At the r²SCAN level, TlNbWO6 in Ima2 shows a mass per unit volume of 6.73 g/cc, a decomposition energy ΔE$_d$ (compound minus competing phases) of -21 meV atom⁻¹ and a cohesive energy of 6.09 eV atom⁻¹.
As measured, CaTiO3 (Pnma) has a band gap of 3.3 eV (powder, diffuse reflectance). At the HSE06 level, calcium titanate in No. 194 shows a computed energy gap of 3.17 eV.
In the lab, AuAg3Te2 (cubic petzite, I4132) shows a bulk modulus of 52 GPa (powder, high-pressure XRD). According to r2SCAN+rVV10, AuAg$_3$Te$_2$ in No. 2 has a bulk modulus B of 38 GPa.
According to r2SCAN+rVV10, VCr$_2$AlO$_6$ in No. 146 has a volume of 9.4 Å³ per atom.
According to r2SCAN+rVV10, WNa$_3$O$_3$F$_3$ in No. 146 has a mass per unit volume of 4.59 g/cc, a decomposition energy ΔE$_d$ (compound minus competing phases) of -17 meV atom⁻¹ and a cohesive energy of 5.04 eV atom⁻¹.
According to PBEsol, Hf$_2$EuRbO$_6$ in No. 162 has an energy to promote an f electron to empty band states (Hubbard-I limit) of 7.8 eV.
According to r2SCAN+rVV10, As$_4$TeSe$_2$ in No. 8 has a magnetization M of 0.00 μB per atom.
At the PBEsol level, CoNpB$_4$ in No. 55 shows a volume of 9.1 Å³ per atom.
At the HSE06 level, Cs$_3$VO$_8$C in No. 8 shows a computed smallest direct gap of 4.23 eV.
According to HSE06, Ca$_2$SiB$_2$O$_7$ in No. 4 has a computed smallest direct gap of 7.64 eV, a mass per unit volume of 3.31 g/cc and a decomposition energy ΔE$_d$ (compound minus competing phases) of 44 meV atom⁻¹.
According to PBE, Ir$_3$Os$_3$SrAs$_4$ in No. 187 has a magnetization M of 0.00 μB per atom.
According to r2SCAN+U, FeCsO$_3$ in No. 194 has a ΔH$_f$ of -1.35 eV atom⁻¹.
According to r2SCAN+rVV10, MoNb$_8$Se in No. 12 has a volume of 17.6 Å³ per atom.
At the r²SCAN level, SrGeOsO$_6$ in No. 149 shows a volume of 13.4 Å³ per atom.
At the r²SCAN level, Ni$_5$SrGe$_3$ in No. 63 (no spin) shows a mass per unit volume of 7.39 g/cc, a cohesive energy of 4.51 eV atom⁻¹ and an electronic DOS g(E$_F$) of 0.48 per eV per atom.
At the the Bethe-Salpeter equation (on r2SCAN's bands, from HSE06's gap) level, S$_2$O$_7$I$_6$Cl$_4$ in No. 1 (gap: HSE06) shows an excitation energy of the lowest bright exciton (using the HSE06 band gap) of 1.81 eV.
Experimentally, NaClO3 (P213) has a volume of 14.18 Å³/atom (diffraction). At the PBE level, cubic sodium chlorate shows a volume of 15.1 Å³ per atom.
According to PBE, Mn$_2$NiHgO$_6$ in No. 148 has a bulk modulus B of 147 GPa.
At the a learned potential, on a structure that the potential relaxed and DFT didn't level, Ga$_2$Li$_3$BH$_{12}$ in No. 5 shows a volume of the MLFF-optimized structure without DFT optimization of 10.56 Å³ per atom.
At the r²SCAN level, Li3LuF6 in P-31c shows a computed energy gap of 7.00 eV.
At the a learned potential, on a structure that the potential relaxed and DFT didn't level, YSr$_2$As$_2$ in No. 164 shows a volume of the MLFF-optimized structure without DFT optimization of 34.16 Å³ per atom, a ΔE$_f$ with both energy and relaxation from an ML potential instead of DFT of -1.256 eV atom⁻¹ and a MLIP energy above competing phases (MLIP-relaxed structure, no DFT relaxation) of 107 meV atom⁻¹.
According to HSE06, Cr$_3$F$_8$ in No. 2 has a ΔH$_f$ of -2.98 eV atom⁻¹.
At the r2SCAN+U level, VLaKO$_4$ in No. 129 shows a volume of 13.9 Å³ per atom.
At the HSE06 level, Cs$_2$MgTe$_2$O$_6$ in No. 166 shows a computed smallest direct gap of 5.10 eV.